Simulation summary

double perovskite Cs2InSbBr6, (111)-plane biaxial strain: -1% by PBEsol => length of lattice vector a 11.48 angstrom, crystal density 4.308 g/cm^3, mean nearest-neighbor separation 3.056 angstrom, minimum first-shell distance around In 2.948 angstrom, longest In–neighbour distance in the first coordination sphere 2.948 angstrom, lattice strain perpendicular to the (111) planes 1.439 %
Sr2Pd2In (C2/c), (100)-plane biaxial strain: +4.5% by r2SCAN => length of lattice vector a 10.10 angstrom, unit-cell parameter b 6.328 angstrom, c-axis lattice parameter 8.742 angstrom, crystal density 6.184 g/cm^3, mean nearest-neighbor separation 2.942 angstrom, minimum first-shell distance around In 2.805 angstrom [measured: Sr2Pd2In (C2/c): a = 10.487, b = 6.035, c = 8.306 Å (Crystal structure determination, on the paper's own axes)]
LiFePO4 (R-3), (0001)-plane biaxial strain: +4.5% by PBE (remark: not the ground state) => length of lattice vector a 5.142 angstrom, c-axis lattice parameter 22.97 angstrom, crystal density 2.989 g/cm^3, mean nearest-neighbor separation 1.677 angstrom, minimum first-shell distance around Li 1.813 angstrom, longest Li–neighbour distance in the first coordination sphere 1.813 angstrom [measured: unstrained LiFePO4 (triphyline, Pnma): density = 3.58 g/cm³ (Fe end member, specific gravity)]
Ga5AlSb6 (C222) by PBE => length of lattice vector a 6.219 angstrom, unit-cell parameter b 18.65 angstrom, c-axis lattice parameter 6.221 angstrom, crystal density 5.090 g/cm^3, mean nearest-neighbor separation 2.692 angstrom, minimum first-shell distance around Al 2.697 angstrom
Na2SO (P31m), (0001)-plane biaxial strain: -2% by PBE => length of lattice vector a 7.032 angstrom, c-axis lattice parameter 4.891 angstrom, crystal density 2.236 g/cm^3, mean nearest-neighbor separation 2.052 angstrom, minimum first-shell distance around Na 2.277 angstrom, longest Na–neighbour distance in the first coordination sphere 2.493 angstrom
ordered Si0.5Ge0.5 (P-3m1), (11-20)-plane biaxial strain: +2.4% by PBE => length of lattice vector a 4.014 angstrom, c-axis lattice parameter 6.684 angstrom, crystal density 3.647 g/cm^3, mean nearest-neighbor separation 2.444 angstrom, minimum first-shell distance around Si 2.419 angstrom, longest Si–neighbour distance in the first coordination sphere 2.490 angstrom
ordered Cd0.25Zn0.75S (Cm), at 12 gigapascals by PBE => length of lattice vector a 13.96 angstrom, unit-cell parameter b 3.729 angstrom, c-axis lattice parameter 6.489 angstrom, crystal density 4.824 g/cm^3, mean nearest-neighbor separation 2.279 angstrom, average nearest-neighbor distance at the 4-coordinate S site 2.307 angstrom
ordered Zr0.5Ti0.5C (C2/m) by PBEsol => length of lattice vector a 10.55 angstrom, unit-cell parameter b 3.186 angstrom, c-axis lattice parameter 5.503 angstrom, crystal density 5.948 g/cm^3, mean nearest-neighbor separation 2.215 angstrom, interaxial angle β in the conventional cell 99.86 degrees